Simulation summary

Calculations on K3RbSeTe (R3m) with DFT (PBEsol) yield a bulk modulus of 15 GPa.
With PET-MAD-S 1.6 (machine-learned potential), we obtain for InAg2MgBa (I-4m2) (remark: without LO-TO splitting) a top optical phonon of 184 cm-1.
Calculations on AuSc2Hf (P4/mmm) with DFT (r2SCAN) yield a density of 9.069 g/cm³, a mean distance to the nearest neighbour of 3.003 Å, a lattice constant a of 3.225 Å, a lattice constant c of 8.190 Å and a mean distance from the Sc site to its 12 nearest neighbours of 3.121 Å.
Calculations on ZnSr2BaSi2O8 (P-3m1) ((11-20) plane strained biaxially by -2.25%, remaining dimensions unchanged) with TM yield a theoretical smallest direct gap of 5.042 eV.
Calculations on Sn2InN (R-3m) with hybrid DFT (HSE06) yield a theoretical band gap of 0.0 eV.
Calculations on Rh2LaB2O (I4/mmm) with hybrid DFT (HSE06) yield a volume of 12 Å³/atom.
With DFT (LDA), we obtain for AlN (P42/mnm) an energy relative to the wurtzite structure of 41.19 meV/atom.
Calculations on Al4PdCu3Zr4 (P2/m) with DFT (PBEsol) yield a bulk modulus of 134 GPa.
With SevenNet-0 (machine-learned potential), we obtain for Sn4NiCo (P4/mmm) (remark: without LO-TO splitting) a top optical phonon of 148 cm-1.
With DFT (PBEsol), we obtain for InCaCl3 (Cmcm) (lattice parameters set to CaInBr3 values) a theoretical smallest direct gap of 3.412 eV.
Calculations on Zn2CdS2Se (C222) ((001) plane strained biaxially by +1.5%, remaining dimensions unchanged) with Stillinger-Weber (force field) (remark: doubtful: it relaxed to a cell whose proportions differ from the given one's by over 8%; without LO-TO splitting) yield a top optical phonon of 377 cm-1.
Calculations on Cd3SnSSe3 (R3m) with rev-vdW-DF2 yield a density of states within about 0.2 eV of the Fermi level of 0.123 states/eV per atom.
With PBEsol0, we obtain for BiGaMg2O6 (R3) ((10-10) biaxial strain, ε = -1.5%) a volume of 10 Å³/atom.
With HISS, we obtain for In4YP5 (I-4m2) a mean electron mass of 0.15 m_e.
With B3LYP, we obtain for Cu3K3P2 (R-3m) a theoretical smallest direct gap of 2.672 eV.
With B3PW91, we obtain for ordered Mg0.4Zn0.6Te (I-4m2) a theoretical band gap of 2.7 eV.
With PET-OMat-S (machine-learned potential), we obtain for CdScAsSe (R3m) (remark: without LO-TO splitting) a top optical phonon of 252 cm-1.
Calculations on strontium indate (Pnma) ((010) plane strained biaxially by -3%, remaining dimensions unchanged) with DFT (PBEsol) (remark: doubtful: two programs disagree under PBEsol) yield an energy relative to the unstrained cell of 24.88 meV/atom.
With DFT (r2SCAN), we obtain for Mn2FeSi (F-43m) (remark: not the ground state) a volume of 12 Å³/atom.
With DFT (r2SCAN), we obtain for AgLiS (Pmn21) a volume of 18 Å³/atom.
Calculations on TiMo2Si3 (Amm2) (uniaxial ε_[010] = +1.5%, ε⊥ = 0) with r²SCAN+SOC yield a density of states within about 0.2 eV of the Fermi level of 0.142 states/eV per atom.
With MS0, we obtain for IrScMgGe (F-43m) (remark: doubtful: the gap is so narrow that the bands may be inverted) a mean electron mass of 0.48 m_e.
Calculations on YSi2 (P6/mmm) (-0.8% uniaxial strain along [0001]) with hybrid DFT (HSE06) yield a volume of 19 Å³/atom. Measurements on unstrained YSi2 (P6/mmm) find a volume of 17.71 Å³/atom (diffraction).
Calculations on Mo4V (R-3m) with PET-OMAD-S (machine-learned potential) yield a bulk modulus of 244 GPa.